First-principles data

Task: estimate the r²SCAN result for MgZnCd2Te2Se2 (Cm).
Answer: static dielectric constant ε0 9.7

Task: estimate the SevenNet-0+D3(BJ) (machine-learned potential) result for BaZrN2 (I-42d, No. 122).
Answer: lowest Γ-point phonon frequency excluding acoustic modes (imaginary reported as negative) 79.89 cm⁻¹

Task: estimate the PET-OMAD-S (machine-learned potential) result for NbSe2 (P6_3/mmc, No. 194).
Answer: mean atomic volume 24.2 Å³ per atom
Experiment gives NbSe2 (P63/mmc) a volume of 21.44 Å³/atom (diffraction).

Task: estimate the PET-OMat-S (machine-learned potential) result for Au2SnIn (Fm-3m, No. 225).
Answer: elastic tensor component C11 67.63 GPa, elastic tensor component C12 70.92 GPa, elastic tensor component C13 66.33 GPa, elastic tensor component C33 72.83 GPa and elastic tensor component C44 -1.41 GPa

Q: What does AM05 give for La2NiGa (R3m)?
A: The density of electronic states g(E) within roughly 0.2 eV on either side of the Fermi level is 0.941 states/eV per atom and the average band velocity magnitude at EF is 2.825 10⁵ m/s.

Q: What does OFR2 give for VTa (Cmmm)?
A: The E_f is 0.09 eV per atom.

Task: estimate the r²SCAN result for MgSc2Ir (Fm-3m, No. 225).
Answer: calculated band gap 0.00 eV

Task: estimate the BEEF-vdW result for LaPd2Pt2Ag (Imm2, No. 44).
Answer: mean atomic volume 19.3 Å³ per atom